Calculated properties

SCAN run on orthorhombic Al2HgSrZn (space group Cmcm) finished: mean density of states in a window of roughly ±0.4 eV centred on EF = 0.351 states/eV per atom
DFT (r2SCAN) run on tetragonal H4KPt2Rb3 (space group P-4m2) finished: atomic volume = 26.1 Å^3/atom
hybrid DFT (HSE06) run on orthorhombic tungsten trisulphide (WS3) (space group Imma) finished: formation energy from the elements = -0.16 eV per atom
DFT (r2SCAN) run on monoclinic FeSe3Ta (space group P21/m) (remark: not the ground state) finished: net magnetization = 0.58 μB/atom
DFT (r2SCAN) run on trigonal Cd2HgS2Te (space group P3m1) finished: formation energy from the elements = -0.51 eV per atom
DFT (LDA) run on zircon scandium vanadate finished: atomic volume = 11.4 Å^3/atom [lab value: volume = 11.79 Å³/atom (296 K, diffraction)]
vdW-DF2 run on tetragonal Ag2HgS4Sn (space group I-42m), uniaxial strain ∥ [001]: +1% finished: calculated E_gap = 0.00 eV [lab value: unstrained Ag2HgS4Sn (orthorhombic): band gap = 1.38 eV (298 K)]
DFT (r2SCAN) run on Mg2Pd3Zn (space group P4/mmm) (remark: without LO-TO splitting) finished: highest optical phonon frequency at Γ = 291 1/cm
DFT (r2SCAN) run on tetragonal Ga2GeTe (space group I-42d) finished: volumetric mass density = 5.317 g/cm^3, average distance from each atom to its closest neighbor = 2.515 Å, cell length a = 5.962 Å, unit cell dimension c = 11.94 Å, average distance from the Te site to its 4 nearest neighbors = 2.745 Å
DFT (r2SCAN) run on rhombohedral GeSc2Te (space group R3m) finished: atomic volume = 23.6 Å^3/atom
HSE12s run on VPt (space group P4/mmm) (remark: without LO-TO splitting) finished: highest optical phonon frequency at Γ = 248 1/cm
DFT (r2SCAN) run on tetragonal Al4AsNP2 (space group P-4m2) finished: atomic volume = 17.9 Å^3/atom